DFT results

AlGaS₃ in R3c was studied in DFT-LDA (remark: doubtful), where its electron effective mass m* equals 0.18 m_0. Within r2SCAN meta-GGA, TaCoBa₂O₆ in Fm3̄m is found to have a mean density of states in a window of roughly ±0.4 eV centred on E_F of 0.006 states/eV per atom. Gold on the copper site (Au_Cu) (site 2 of 2) in AlCu₃ in Pmmn (1 out of 24) was studied in vdW-DF3-opt1 (remark: doubtful: it includes the strain energy of another functional's geometry), where its substitution energy equals 0.0 eV. Within HSE06 hybrid DFT, iron on the gallium site (Fe_Ga) (next to 6 Ga and 6 Ti) in Ga₂TaTi₃N₂ in P3m1 (1 out of 8) is found to have a mean density of states in a window of roughly ±0.4 eV centred on E_F of 0.318 states/eV per atom, a spin polarisation in the vicinity of the Fermi level of 4.81 %, a total spin moment per cell of 1.758 μB and a maximum local spin moment of 3.261 μB. Within r²SCAN+rVV10, a neutral molybdenum-site vacancy (V_Mo) (site 2 of 3) in AgMo₇ in P4/mmm (32-atom cell, Mo-rich growth conditions) is found to have an E_form of 3.2 eV. The (100) surface of TaVSi in P4/nmm (5.3 Å film) was studied in r2SCAN meta-GGA, where its work function Φ equals 4.5 eV. Within DFT-LDA, cadmium on the palladium site (Cd_Pd) (13-fold site) in Al₅Pd₆ in C2/m (1 out of 18) (remark: doubtful: a label or description may not fit the structure that was computed) is found to have a mean density of states in a window of roughly ±0.4 eV centred on E_F of 0.391 states/eV per atom. Within r2SCAN meta-GGA, the Cr₂WV (110) surface in Fm3̄m (6.2 Å thick film) is found to have a mean density of states in a window of roughly ±0.2 eV centred on E_F of 1.172 states/eV per atom. Within MACE-MPA-0 (machine-learned potential), InIr₈ in I4/mmm is found to have an elastic modulus C44 of 170.1 GPa, a Poisson's ratio ν_H in the Hill approximation of 0.307, a longitudinal sound velocity v_l (polycrystalline) of 5.069 km/s, a transverse acoustic velocity v_T in polycrystalline form of 2.673 km/s and a θ_D from elastic constants of 361.6 K. Within HSE06 hybrid DFT, PdBaCl₄ in Pbcn is found to have a unit cell dimension a of 6.966 angstrom, a lattice parameter b of 12.65 angstrom, a c-axis length of 7.653 angstrom, a density of 3.799 g cm⁻³, an average nearest-neighbor distance ⟨d_NN⟩ of 2.454 angstrom and a smallest interatomic separation of 2.304 angstrom. In the lab, it shows a = 6.867, b = 12.588, c = 7.502 Å (diffraction, on the paper's own axes). Within DFT-LDA, the Ba₂Se₃ (010) surface in Cmc2₁ (17.6 Å thick film) is found to have an E_vac − E_CBM of 2.5 eV. The (001) surface of CrBr2 in P42/mnm (9.4 Å film) was studied in TM, where its net magnetization equals 1.3 μ_B/atom. Cerium on the thorium site (Ce_Th) in a sheet of Th₂S₂SeH₂ (x_Ce = 25%) was studied in HSE06 hybrid DFT, where its height difference Δz between the highest and lowest atoms equals 7.220 angstrom, its average distance from the dopant site to its 3 nearest neighbors equals 2.277 angstrom and its ΔA_atom/A_atom equals -1.418 %. Neutral magnesium on the indium site (Mg_In) in In₃PdRh₂Mg₃ in P6̄2m (27-atom supercell, elemental reference states) was studied in SevenNet-0 (machine-learned potential), where its E_form equals -0.1 eV. Within r2SCAN meta-GGA, Ge substituting for O (4-fold site) in Ca2Ga2O5 in Ima2 (1 in 20) is found to have a total spin moment per cell of 2 μB and a maximum local spin moment of 0.601 μB. Within r2SCAN meta-GGA, the chalcopyrite copper gallium ditelluride (110) surface (8.5 Å thick film) is found to have an E_vac − E_CBM of 3.9 eV. A neutral cobalt-site vacancy (V_Co) in Al₂CoHf in P4/mmm (32-atom supercell, elemental reference states) was studied in DFT (PBEsol), where its E_form equals 0.9 eV. Strontium on the potassium site (Sr_K) (next to 6 Cl) in AuK₅Cl₄ in C2/m (1 out of 25) was studied in HISS (remark: doubtful: the run may have ended in a false, metastable or unconverged electronic or spin state), where its theoretical largest eigenvalue gap in the neighborhood of the Fermi level equals 3.253 eV, its total spin moment per cell equals 1 μB and its maximum local spin moment equals 0.062 μB. Within DFT (PBEsol), yttrium on the titanium site (Y_Ti) in AlTi₂C MAX phase (1 out of 16) is found to have a mean density of states in a window of roughly ±0.4 eV centred on E_F of 0.457 states/eV per atom. Within DFT (PBEsol), a (100) film of BaZnTiSe4 (about 12 Å thick (on the ordered crystal's own axes), with Te for the outermost Se) is found to have an average nearest-neighbor distance ⟨d_NN⟩ of 2.568 angstrom, a height difference Δz between the highest and lowest atoms of 11.41 angstrom and a nearest-neighbor distance between a substituted site and the rest of the film of 2.594 angstrom. the Ag₄BaSb₂ (100) surface in P4₂/mnm (8.5 Å thick film) was studied in vdW-DF3-opt2, where its work function Φ equals 4.3 eV. the MoW₅ (101) surface in P4/mmm (12.0 Å thick film) was studied in r2SCAN meta-GGA, where its mean density of states in a window of roughly ±0.2 eV centred on E_F equals 0.638 states/eV per atom. Cadmium on the aluminum site (Cd_Al) in AlNiLa in P2₁/c (1 out of 8) was studied in r2SCAN meta-GGA, where its mean density of states in a window of roughly ±0.4 eV centred on E_F equals 0.564 states/eV per atom. the La₂MgO₄ (110) surface in Cmce (7.5 Å thick film) was studied in r2SCAN meta-GGA, where its theoretical bandgap energy equals 3.5 eV. Within BEEF-vdW, the InZn₂AgSr (100) surface in Imm2 (8.6 Å thick film) (remark: doubtful: it includes the strain energy of another functional's geometry) is found to have a surface formation energy of 0.7 J/m2. Within EAM (force field), AlCuNiCo in F4̄3m is found to have a lowest zone-center optical phonon frequency (negative if imaginary) of 183.9 cm⁻¹. Neutral iron on the manganese site (Fe_Mn) in Fe₂MnTi₃ in P4/mmm (cell size N_atoms = 24) was studied in r2SCAN meta-GGA, where its mean density of states in a window of roughly ±0.4 eV centred on E_F equals 0.409 states/eV per atom, its spin polarisation in the vicinity of the Fermi level equals -44.38 %, its total spin moment per cell equals 1.648 μB and its maximum local spin moment equals 1.555 μB. Sr2AlO4 in I4/mmm was studied in rev-vdW-DF2, where its mean density of states in a window of roughly ±0.2 eV centred on E_F equals 1.053 states/eV per atom. KIBr in C2/m was studied in HSE06 hybrid DFT, where its orientationally averaged effective hole mass (harmonic average) equals 1.565 m_0. Within DFT (PBEsol), a film with its surfaces parallel to the (110) planes of VTiO₄ (~14 Å slab cut parallel to {112} of the tetragonal parent structure, with S occupying the outermost O sites) is found to have a work function Φ of 5.3 eV. Within B1WC, NiCdCs₂F₆ in Fm3̄m (remark: not the ground state) is found to have a maximum local spin moment of 1.758 μB. A sheet of HfZrS4 in C2/m (1 layer) was studied in rev-vdW-DF2, where its ionization potential equals 6.7 eV.